Calculated properties

compound; symmetry; case; functional; remark; result; measured
tetragonal Ti4NiAl; I422; -; DFT-HSE06; without LO-TO splitting; highest phonon wavenumber at q = 0 (without LO–TO splitting) 450 cm⁻¹; -
W2ZrMoS8; P3m1; -; r2SCAN+rVV10; -; cell volume per atom 19.1 A^3/atom; -
tetragonal NbPdPt; I4mm; -; DFT-PBEsol; -; "N(E) within ~0.2 eV of EF 0.545 states/eV per atom; ⟨vF⟩ 4.055 10⁵ m/s; isotropic shear modulus μ (Hill approximation) 55.38 GPa; E_VRH 154.2 GPa; ν_VRH 0.392"; -
cubic HgO2; Pa-3; -; DFT-PBEsol; -; cell volume per atom 13.8 A^3/atom; HgO2 (Pbca): volume 14.62 Å³/atom (diffraction)
cubic InAuSn; F-43m; at the lattice parameters of InNiSn; DFT-r2SCAN; -; "nearest-neighbor distance averaged over all atoms 2.671 Å; mean distance d_avg of the 8 nearest atoms from the Au site 2.671 Å"; -
W5Nb3; P-4m2; -; HISS; -; cell volume per atom 16.8 A^3/atom; -
tetragonal Ta2Si3C4Ge; I-4m2; -1.5% isotropic strain within the (110) plane; DFT-PBEsol; -; "N(E) within ~0.2 eV of EF 0.532 states/eV per atom; E_strained − E_unstrained 3.948 meV atom⁻¹; average of the two in-plane principal stresses (tension taken as positive) -3.242 GPa"; -
orthorhombic In2SSe2; Imm2; -; mBJ; -; electron effective mass m* 0.24 m0; -